First-principles data

## CsSnBr2Cl (space group Pnma), start: r²SCAN
GW (G₀W₀@r²SCAN) results
calculated electronic band gap: 2.07 eV
observed: CsSnBr2Cl (alloy, Pm-3m): band gap = 2.1 eV (diffuse reflectance)

## Tl₂Hg₃S₄ (space group C2)
HSE06 results
calculated electronic band gap: 1.51 eV
observed: Tl2Hg3S4 (C2/c): optical gap = 2.05 eV (at an unstated temperature)